DFT results

crystal; symmetry; method; result; expt.
As2LiSn2; R-3m; revPBE+D3; "longitudinal sound velocity 3.80 km/s; vT 2.21 km/s; TD 260 K"; -
Cs2CO3; P21/c; PBE0; calculated direct band gap 5.52 eV; -
O6Sr2TaY; P21/c; DFT-LDA; heat of formation -3.54 eV per atom; -
Ag2CrO4; Pnma; vdW-DF3-opt2; heat of formation -1.19 eV per atom; formation enthalpy = -712.1 kJ/mol (298 K)
tetragonal F2HK; -; vdW-DF3-opt2; atomic volume 13.3 Å3/atom; volume = 13.68 Å³/atom (diffraction)
rutile F2Ni; P42/mnm; r2SCAN+D4; calculated direct band gap 3.10 eV; band gap = 9.0 eV
CaFeO6Si2; C2/c; LAK; Fe spin magnetic moment ms 3.49 μ_B; -
rutile-type O2Os; -; GGA-PBEsol; atomic volume 10.5 Å3/atom; volume = 10.75 Å³/atom (diffraction)